Computed values

We ran hybrid DFT (HSE06) on magnesium silicon nitride (space group P3m1, trigonal) (ε_biax = +1.5% in the (0001) plane, all other strains zero) and found that its calculated band-gap energy is 2.5 eV. Experiment gives unstrained MgSiN2 (wurtzite-type superstructure, orthorhombic, Pna21) a band gap of 5.6 eV (powder, X-ray absorption and emission spectroscopy).
We ran DFT (PBEsol) on titanium nitride (lattice fixed to that of ZrN) and found that its electronic DOS in a window of about ±0.2 eV centered on the Fermi energy is 0.578 states/eV per atom, its mean magnitude of the group velocity on the Fermi surface is 5.535 10⁵ m/s, its Voigt–Reuss–Hill shear modulus is 86.63 GPa, its polycrystalline Young's modulus (Hill) is 195.6 GPa, its c11 is 152.4 GPa and its c12 is 55.48 GPa. Experimentally, unstrained TiN (cubic, Fm-3m) has a shear modulus of 192 GPa. Experimentally, unstrained TiN (rock-salt, Fm-3m) has a Young's modulus of 466 GPa.